First-principles data

As measured, BeSe (F-43m) has a highest zone-centre phonon of 501 cm⁻¹ (film, Raman scattering). zinc blende BeSe [F$\bar{4}$3m, cubic] (-2.4% (111) biaxial strain) was studied in CAM-B3LYP (remark: without LO-TO splitting), where its highest-frequency Γ mode without LO–TO splitting equals 548 cm⁻¹.